HSE06 run on Y3Fe2Mg (space group P4/mmm) (remark: doubtful: it relaxed to a cell whose proportions differ from the given one's by over 8%) finished: net moment = 0.93 μB/atom
HSE06 run on TaSc2LiO6 (space group R3), +0.75% biaxial strain in the (0001) plane finished: lowest optical phonon at the zone centre (negative if imaginary) = 154.8 cm⁻¹
r2SCAN run on AgBa2O2F (space group R-3m) finished: energy of formation = -2.52 eV/atom
r2SCAN run on Pb2Cd3STe4 (space group R3m) finished: energy of formation = -0.44 eV/atom
CHGNet 0.3.0 (machine-learned potential) run on Hg4MgS4Se (space group R3m), +1.6% biaxial strain in the (0001) plane, other dimensions held finished: lowest optical phonon at the zone centre (negative if imaginary) = 14.54 cm⁻¹
rVV10 run on InBiCl6 (space group P312) finished: lowest optical phonon at the zone centre (negative if imaginary) = 29.75 cm⁻¹
PET-OMAD-S (machine-learned potential) run on AgTa2 (space group I4/mmm) (remark: without LO-TO splitting) finished: top optical phonon = 159 cm-1
r2SCAN run on alpha-cristobalite germanium dioxide, +2.25% uniaxial strain along [100] finished: lattice constant c = 7.078 Å, density = 3.869 g/cm³, mean distance to the nearest neighbour = 1.744 Å, shortest distance from O to its first shell of neighbours = 1.743 Å, longest distance from O to its first shell of neighbours = 1.746 Å, mean transverse strain = -0.262 %; vs lab value: unstrained GeO2 (amorphous): density = 3.63 g/cm³ (290 K); unstrained GeO2 (α-cristobalite type, P41212): a = 4.99, c = 7.06 Å
PBEsol run on AuPdCa2 (space group Fm-3m) finished: volume = 21.9 Å³/atom
GFN1-xTB (tight binding) run on PtRh7 (space group Fm-3m) finished: longitudinal speed of sound in a polycrystal = 4.589 km/s, transverse speed of sound in a polycrystal = 2.298 km/s, elastic Debye temperature = 313.5 K
PBEsol+D3(BJ) run on Zn3SrSi (space group I4mm) finished: volume = 18.0 Å³/atom
LDA run on D022 Ni3W finished: density of states within about 0.2 eV of the Fermi level = 0.685 states/eV per atom, mean Fermi velocity = 3.136 10⁵ m/s
r2SCAN run on ScRbTe2 (space group R3m) finished: volume = 34.4 Å³/atom
HSE06 run on titanium orthosilicate (TiSiO4) (space group F-43m) finished: lattice constant a = 7.870 Å, density = 1.907 g/cm³, mean distance to the nearest neighbour = 1.646 Å
PET-OMat-S (machine-learned potential) run on HfGeS2 (space group R-3m) finished: elastic constant C44 = 19.64 GPa, Poisson's ratio (Hill average) = 0.271
rev-vdW-DF2 run on ordered Ti3Te0.5Se1.5 (space group Amm2) (remark: doubtful: it includes the strain energy of another functional's geometry) finished: energy of formation = -0.83 eV/atom
r2SCAN run on Rb5AgC2O6F2 (space group Pm) (remark: without LO-TO splitting) finished: top optical phonon = 1469 cm-1
r2SCAN run on SnInAg2Sb2 (space group R3m), -2.25% uniaxial strain along [0001] finished: lattice constant a = 5.010 Å, lattice constant c = 21.17 Å, density = 7.498 g/cm³, mean distance to the nearest neighbour = 2.823 Å, shortest distance from Ag to its first shell of neighbours = 2.810 Å, longest distance from Ag to its first shell of neighbours = 3.008 Å
rVV10 run on SnZrSe4 (space group P-1) finished: volume = 26.8 Å³/atom
PBEsol run on ordered Si0.25Ge0.75O2 (space group P-4), +2.4% biaxial strain in the (001) plane finished: volume = 16.2 Å³/atom
r2SCAN run on In4PAs2Sb (space group R3m) finished: energy of formation = -0.32 eV/atom
PBEsol+DMFT run on V3TaN (space group Pm-3m) finished: largest lasting moment of a d shell in the paramagnet = 0.278 μB, largest instantaneous moment of a d shell = 1.849 μB, mass enhancement of the quasiparticles = 1.298
GFN1-xTB (tight binding) run on ordered In0.8Al0.2P (space group I-4m2) finished: elastic constant C44 = 34.31 GPa, Poisson's ratio (Hill average) = 0.330, Vickers hardness (empirical estimate) = 4.013 GPa, longitudinal speed of sound in a polycrystal = 4.996 km/s, transverse speed of sound in a polycrystal = 2.517 km/s, elastic Debye temperature = 285.9 K
HSE06 run on AgPtTa6 (space group Pm-3) (remark: doubtful: the average over energy may be far from the value at the Fermi level itself, and can even change the other way) finished: density of states within about 0.2 eV of the Fermi level = 0.875 states/eV per atom
r2SCAN run on AlAu5 (space group Cmmm) finished: density = 16.44 g/cm³, mean distance to the nearest neighbour = 2.800 Å, lattice constant a = 3.999 Å, lattice constant b = 12.17 Å, lattice constant c = 4.198 Å, mean distance from the Au site to its 12 nearest neighbours = 2.897 Å
PBEsol run on RbC2O2 (space group C2/m), on the lattice of CsC2O2 finished: mean distance to the nearest neighbour = 1.622 Å, mean distance from the Rb site to its 6 nearest neighbours = 3.063 Å
BEEF-vdW run on Ba3Au2Zn2As4 (space group P-3m1) finished: elastic constant C44 = 25.04 GPa, Poisson's ratio (Hill average) = 0.254, longitudinal speed of sound in a polycrystal = 3.492 km/s, transverse speed of sound in a polycrystal = 2.004 km/s, elastic Debye temperature = 219.7 K
PBEsol run on gallium oxide (Ga2O3) (space group Pnnm) finished: lowest optical phonon at the zone centre (negative if imaginary) = -135.8 cm⁻¹
PET-MAD-S 1.6 (machine-learned potential) run on LuCdAsS (space group R3m), on the lattice of CdInAsS (remark: without LO-TO splitting) finished: top optical phonon = 306 cm-1
LDA run on cubic mercury telluride (space group F-43m), +2% uniaxial strain along [111] finished: volume = 33.5 Å³/atom; vs lab value: unstrained HgTe (F-43m): volume = 33.50 Å³/atom (diffraction)
PET-MAD-S 1.6 (machine-learned potential) run on silver zinc tin sulfide (Ag2ZnSnS4) (space group Pc), -0.75% biaxial strain in the (001) plane finished: volume = 23.0 Å³/atom
LDA run on PbZnAg2Te4 (space group I-4) finished: density of states within about 0.2 eV of the Fermi level = 0.162 states/eV per atom, shear modulus (Hill average) = 14.83 GPa, Young's modulus (Hill average) = 40.43 GPa, elastic constant C11 = 61.89 GPa, elastic constant C12 = 44.44 GPa, elastic constant C13 = 42.74 GPa